{"formula": "Mg₅Cu", "sg": "P6̄2m, #189", "xc": "r2SCAN meta-GGA", "density of states within about 0.2 eV of the Fermi energy [states/eV per atom]": 0.262, "intraband plasma frequency ωp (isotropic average) [eV]": 6.255, "in-plane Drude plasma frequency [eV]": 6.067, "c-axis Drude plasma frequency [eV]": 6.614, "orientationally averaged ρλ figure of merit [10⁻¹⁶ Ω m²]": 13.41, "basal-plane ρλ [10⁻¹⁶ Ω m²]": 14.01}
{"formula": "ordered AlP₀.₇₅Sb₀.₂₅", "sg": "R3m, #160", "case": "+2.4% uniaxial strain along [0001]", "xc": "PET-MAD-S 1.6 (machine-learned potential)", "lattice thermal conductivity at 300 K, averaged over x, y and z [W/mK]": 31.10, "basal-plane (⊥ c) lattice thermal conductivity at T = 300 K [W/mK]": 40.67, "orientation-averaged phonon thermal conductivity at 300 K for isotopically pure material [W/mK]": 31.36}
{"formula": "Zn₂AlBiO₆", "sg": "R3, #146", "xc": "OFR2", "calculated VBM–CBM gap [eV]": 0.99}
{"formula": "AgCuAl₂Se₄", "sg": "I4̄2m, #121", "xc": "HISS", "minimum optical phonon frequency ω_min at the Γ point (imaginary modes negative) [cm^-1]": 62.73}
{"formula": "Mg₃AlGaO₆", "sg": "R3m, #160", "xc": "BLYP", "calculated Eg^dir [eV]": 2.698}
{"formula": "rock salt CaO", "sg": "Fm3̄m, #225", "case": "+2% biaxial strain in the (110) plane", "xc": "rigid-ion Morse (force field)", "volume [A^3/atom]": 13.9, "expt.": "unstrained CaO (Fm-3m): volume 13.92 Å³/atom (298 K, diffraction)"}
{"formula": "YZrZn₂", "sg": "Amm2, #38", "xc": "r2SCAN+SOC", "density of states within about 0.2 eV of the Fermi energy [states/eV per atom]": 1.113, "Fermi-surface average of vF [10⁵ m/s]": 2.296}
{"formula": "CdGa2Se4", "sg": "P-42m", "xc": "WC", "volume [A^3/atom]": 25.3, "expt.": "CdGa2Se4 (I-4): volume 25.28 Å³/atom (diffraction)"}
{"formula": "Ge₂BiNbO₆", "sg": "R3, #146", "xc": "r2SCAN+rVV10", "calculated VBM–CBM gap [eV]": 1.99}
{"formula": "Cu₂ZnI₃Cl", "sg": "Cm, #8", "xc": "DFT-LDA", "longitudinal acoustic velocity (polycrystalline average) [km s⁻¹]": 3.053, "transverse elastic wave velocity in the polycrystal [km s⁻¹]": 1.587, "Debye temperature from elastic constants [K]": 175.8}
{"formula": "CuCdGaSe₃", "sg": "Cm, #8", "xc": "HSE06 hybrid DFT", "calculated VBM–CBM gap [eV]": 0.86}
{"formula": "Y₄Cu₂LiAgC₂", "sg": "I4/mmm, #139", "xc": "PET-OMAD-S (machine-learned potential)", "transverse elastic wave velocity in the polycrystal [km s⁻¹]": 2.571, "Debye temperature from elastic constants [K]": 324.2}
{"formula": "AgCuV2O4", "sg": "P-6m2", "xc": "optB86b-vdW", "calculated VBM–CBM gap [eV]": 0.00}
{"formula": "In₃Ga₂AsSb₄", "sg": "R3m, #160", "case": "-2.25% uniaxial strain along [0001]", "xc": "r2SCAN meta-GGA", "remark": "without LO-TO splitting", "highest optical phonon frequency at Γ [cm^-1]": 247}
{"formula": "Sn₂Pb₃Si₃", "sg": "Cmm2, #35", "case": "-0.5% biaxial strain in the (001) plane", "xc": "r2SCAN meta-GGA", "minimum optical phonon frequency ω_min at the Γ point (imaginary modes negative) [cm^-1]": 14.45}
{"formula": "Sn₃Ge₈Pb", "sg": "P3m1, #156", "case": "-1.5% biaxial strain in the (11-20) plane", "xc": "DFT (PBEsol)", "remark": "without LO-TO splitting", "highest optical phonon frequency at Γ [cm^-1]": 258}
{"formula": "In₂Ga₃AlN₆", "sg": "P3m1, #156", "xc": "DFT-LDA", "remark": "doubtful: it includes the strain energy of another functional's geometry", "E_f [eV atom⁻¹]": -0.67}
{"formula": "MgZnO2", "sg": "Cmmm", "case": "+1.5% biaxial strain in the (001) plane, other dimensions held", "xc": "DFT (PBEsol)", "ΔE vs. the undeformed cell [meV atom⁻¹]": 3.669, "mean biaxial stress (tension positive) [GPa]": 3.384}
{"formula": "Sr4AsBiO", "sg": "I4mm", "case": "on the lattice of Sr4SbBiO", "xc": "DFT (PBEsol)", "minimum optical phonon frequency ω_min at the Γ point (imaginary modes negative) [cm^-1]": 57.22}
{"formula": "In₅ScN₆", "sg": "P31m, #157", "xc": "revTPSS", "remark": "doubtful: it includes the strain energy of another functional's geometry", "E_f [eV atom⁻¹]": -0.17}
{"formula": "Al2AsPSe8", "sg": "C2", "xc": "DFT-LDA", "calculated VBM–CBM gap [eV]": 0.28}
{"formula": "In₂Ga₄AlP₇", "sg": "Imm2, #44", "xc": "PET-OMAD-S+D3(BJ) (machine-learned potential)", "E_f [eV atom⁻¹]": -0.32}
{"formula": "AuBS2", "sg": "I-42d", "xc": "SevenNet-0+D3(BJ) (machine-learned potential)", "volume [A^3/atom]": 15.4}
{"formula": "LaYO₂Te", "sg": "I4mm, #107", "xc": "DFT-LDA", "calculated Eg^dir [eV]": 2.203}
{"formula": "NbTiGe₂", "sg": "P2/m, #10", "xc": "GAM", "calculated VBM–CBM gap [eV]": 0.00}
{"formula": "Si₃CSn₂", "sg": "Imm2, #44", "case": "+1.5% biaxial strain in the (100) plane, other dimensions held", "xc": "HSE03", "calculated VBM–CBM gap [eV]": 0.00}
{"formula": "HfZrTa₂Si₂", "sg": "I4mm, #107", "xc": "PET-MAD-S 1.6 (machine-learned potential)", "elastic tensor component C11 [GPa]": 169.9, "elastic tensor component C12 [GPa]": 179.6, "elastic tensor component C13 [GPa]": 75.32, "elastic tensor component C33 [GPa]": 311.8, "elastic tensor component C44 [GPa]": 80.83}
{"formula": "HfTa₂W₃", "sg": "P3̄m1, #164", "xc": "DFT-LDA", "remark": "doubtful: it includes the strain energy of another functional's geometry", "E_f [eV atom⁻¹]": 0.03}
{"formula": "Cs3Rb2AuSb2", "sg": "R-3m", "xc": "SevenNet-0+D3(BJ) (machine-learned potential)", "polycrystalline shear modulus in the Voigt-Reuss-Hill approximation [GPa]": 3.84, "Hill-averaged Young's modulus [GPa]": 10.51, "elastic tensor component C11 [GPa]": 22.61, "elastic tensor component C12 [GPa]": 11.12, "elastic tensor component C13 [GPa]": 5.86, "elastic tensor component C33 [GPa]": 27.58}
{"formula": "SbF₃", "sg": "Cmcm, #63", "xc": "HSE06+D3", "volume [A^3/atom]": 14.7, "expt.": "SbF3 (Ama2): volume 16.76 Å³/atom (diffraction)"}
{"formula": "Hf₂ZnIn", "sg": "P4/mmm, #123", "xc": "DFT (PBEsol)", "volume [A^3/atom]": 19.0}
{"formula": "ferroelectric LiNbO₃", "sg": "R3c, #161", "case": "+2.4% uniaxial strain along [0001]", "xc": "r2SCAN meta-GGA", "volume [A^3/atom]": 10.7, "expt.": "unstrained LiNbO3 (R3c): volume 10.62 Å³/atom (293 K, diffraction)"}